First-principles data

When RuCoNi (P21/m, monoclinic) is calculated with SCAN, the density of states within about 0.2 eV of the Fermi level is 1.001 states/eV per atom, the spin polarisation near the Fermi level is -9.50 % and the largest spin moment on one atom is 1.757 μB. We ran PBE on SnGeSi2O8 (C2) (-2.4% biaxial strain in the (100) plane) and found that its longest distance from Si to its first shell of neighbours is 1.641 Å and its strain normal to the (100) plane is 1.055 %. We ran PBEsol on wurtzite ZnS (P63mc) (+2.25% uniaxial strain along [0001]) and found that its energy relative to the unstrained cell is 3.597 meV/atom and its uniaxial stress, positive in tension is 2.845 GPa. When rock-salt hafnium monoboride (Fm-3m, cubic) is calculated with r2SCAN, the elastic constant C44 is 60.39 GPa, the Poisson's ratio (Hill average) is 0.278, the longitudinal speed of sound in a polycrystal is 5.207 km/s, the transverse speed of sound in a polycrystal is 2.887 km/s and the elastic Debye temperature is 397.0 K. When CaPbZr2O6 (I-42m) is calculated with r2SCAN, the volume is 13.6 Å³ per atom. We ran PBEsol on YScGa2O6 (P21/c, monoclinic) and found that its hole mass (harmonic mean over directions) is 1.136 m_e. When an ultrathin sheet of vanadium diselenide is calculated with rVV10, the net moment is 0.27 μB per atom. Measurements on TiAu (orthorhombic Pmma) find an ordered moment of 0.15 μB (for Ti, neutron diffraction). We ran PBEsol on B2 TiAu (Pm-3m) and found that its density of states within about 0.2 eV of the Fermi level is 1.419 states/eV per atom, its spin polarisation near the Fermi level is 24.59 % and its largest spin moment on one atom is 0.515 μB. We ran PBE on CSi3 (R3) and found that its density is 2.684 g/cm³, its mean distance to the nearest neighbour is 1.943 Å, its lattice constant a is 5.996 Å, its lattice constant c is 17.21 Å and its mean distance from the C site to its 4 nearest neighbours is 1.911 Å. When EuFe4Sn2 (Pnnm, orthorhombic) is calculated with PBE+U, the volume is 18.5 Å³ per atom. When NbWCO (Pmma, orthorhombic) is calculated with PBEsol, the volume is 10.9 Å³ per atom. When IrPtSi2 (P21/m, monoclinic) (+1.5% biaxial strain in the (001) plane, other dimensions held) is calculated with PET-OMAD-S (machine-learned potential), the energy relative to the unstrained cell is 9.234 meV/atom and the mean in-plane stress, positive in tension is 6.494 GPa.